Simulation summary

C1 Si2 Sn1 (space group Pmm2, orthorhombic); HSE06 (remark: doubtful: the average over energy may be far from the value at the Fermi level itself, and can even change the other way); density of electronic states g(E) within roughly 0.2 eV on either side of the Fermi level: 0.304 states/eV per atom
C₁₈H₁₀F₃NO₆S₄ (space group P-1, triclinic), pressure: 3 GPa; rVV10; atomic volume: 10 Å^3/atom; vs expt.: C18H10F3NO6S4 (P-1) at ambient pressure: volume 11.74 Å³/atom (300 K, diffraction)
Ge1 La2 Si1 Zn2 (space group P-6m2, hexagonal); PBEsol; density of electronic states g(E) within roughly 0.2 eV on either side of the Fermi level: 0.739 states/eV per atom
Ba1 Ir2 Sn5 (space group Immm, orthorhombic); PBEsol; calculated bandgap energy: 0.0 eV
Rb3 Se1 Ta1 Te3 (space group Cm, monoclinic), Cm site ordering, fraction of unlike pairs = 47%; r²SCAN; atomic volume: 42 Å^3/atom
Ni2 Si1 V1 (space group P2₁/m, monoclinic), pressure: 10 GPa; r²SCAN; reflectance (589 nm): 57.31 %; refractive index at 589 nm: 3.615; extinction coefficient κ (λ = 589 nm): 3.546; refractive index at 193 nm: 1.817; extinction coefficient κ (λ = 193 nm): 1.993
C28H32ZnO9 (space group C2); r2SCAN+D3(BJ); calculated lowest direct band-gap energy E_dir: 2.997 eV
ordered Si₀.₅Ge₀.₁Sn₀.₄ (space group R3m, rhombohedral), +0.5% (10-10) biaxial strain; PBEsol; atomic volume: 26 Å^3/atom